PET-OMat-S (machine-learned potential) predicts that KRb2TiCl6 (R-3) has an E_form of -2.01 eV per atom. PBEsol gives CePd2In intermetallic (P63/mmc, no. 194) a V/N of 20.3 Å³/atom. Experiment gives it a volume of 21.32 Å³/atom (diffraction). MS-B86bl predicts that the (110) surface of Cr3Pd2 (I4/mmm) (3.9 Å film) has a calculated energy band gap of 0.00 eV. HSE06 predicts that a (110) surface slab of Ru4CuAl5 intermetallic (approx. thickness: 9 Å, orientation: {310} (parent cubic basis), substitution: Ir for outermost Ru) has a calculated energy band gap of 0.00 eV. HSE06 predicts that the (001) surface plane of Hf2Zn3 intermetallic (Cmcm, no. 63) (thickness t = 6.3 Å) has a calculated energy band gap of 0.00 eV. evGW@r2SCAN predicts that In substituting for Ga in chalcopyrite AgGaS2 (I-42d) (1 in 8) has a calculated widest band gap in the vicinity of the Fermi level of 2.074 eV and a calculated occupied-unoccupied gap of 2.074 eV. Experiment gives undoped AgGaS2 (I-42d) a band gap of 2.73 eV (direct). PBEsol predicts that Nb4Mn5Al intermetallic (P4/mmm, no. 123) (remark: without LO-TO splitting) has a highest Γ-point phonon frequency of 350 cm^-1. rev-vdW-DF2 predicts that Na2Li2SrP2 (R-3m) (remark: doubtful) has a harmonic mean of the directional hole effective masses of 0.418 mₑ. r²SCAN gives a neutral Al monovacancy (V_Al) (site 3 of 3) in TiRh6Al5 intermetallic (Cmmm, no. 65) (36 atoms per supercell) a mean radial displacement of the defect's first coordination shell (positive outward) of 0.015 Å and a largest host-atom relaxation distance of 0.064 Å. r²SCAN predicts that a neutral S-on-Al antisite (S_Al) in calcium copper aluminum sulfide CaCu2AlS4 (I-42m, no. 121) (32 atoms per supercell) has a near-Fermi-level density of states (DOS, window half-width ≈ 0.4 eV) of 0.291 states/eV per atom. SCAN+rVV10 gives the (001) surface of ScNbGe (P4/nmm) (14.8 Å film) a work function Φ of 2.71 eV. r2SCAN+SOC predicts that TiPtCuAl (F-43m) has an E_form of -0.77 eV per atom. HSE06 gives the lithium thorium thallium sulfide Li2ThTl2S4 (C2/m, no. 12) a calculated widest band gap in the vicinity of the Fermi level of 2.640 eV and a calculated occupied-unoccupied gap of 2.640 eV. LC-ωPBE gives SrZrP2O8 (P-1, no. 2) a calculated widest band gap in the vicinity of the Fermi level of 12.02 eV and a calculated occupied-unoccupied gap of 12.02 eV. HSE06 predicts that the (010) surface of orthorhombic-I HfO2 (Pbca) (10.0 Å film) has an ionization potential (IP) of 8.13 eV. HSE06 gives a neutral Zr-on-Ni antisite (Zr_Ni) in zirconium nickel sulfide Zr2NiS4 (Cm, no. 8) (supercell size: 35 atoms, reference: pure elements) a ΔEf of 0.25 eV. r2SCAN+SOC gives the (100) surface of Ca2Ir2In (P4/mbm) (13.7 Å film) a calculated energy band gap of 0.00 eV. HSE06 gives a neutral Si monovacancy (V_Si) (next to 3 Ni and 6 Ta) in tantalum nickel silicide TaNiSi (P-62m, no. 189) (supercell size: 27 atoms, reference: pure elements) (remark: doubtful: it includes the strain energy of another functional's geometry) a ΔEf of 3.25 eV. HSE06 predicts that In substituting for Ag in Ba3Pd7Ag2 (C2/m) (1 in 6) has a near-Fermi-level density of states (DOS, window half-width ≈ 0.4 eV) of 0.222 states/eV per atom. TM predicts that the (11-20) surface of NaRhSe2 (R-3m) (7.6 Å film) has an ionization potential (IP) of 4.39 eV. optB88-vdW gives Zr substituting for Hf (10-fold site) in Hf2PtGa2 (C2/m) (1 in 12) (remark: doubtful: it includes the strain energy of another functional's geometry) a substitution energy of -0.04 eV. PBEsol gives TiV5W6 intermetallic (Immm, no. 71) a V/N of 14.4 Å³/atom. HSE06 predicts that the (010) surface of Ni3Cu7 (C2/m) (5.3 Å film) has a calculated energy band gap of 0.00 eV. SOGGA11 predicts that a Fe-for-Si substitution (Fe_Si) in pentatitanium trisilicide (P63/mcm, no. 193) (on 1 of 12 sublattice sites) has a substitution energy of 1.80 eV.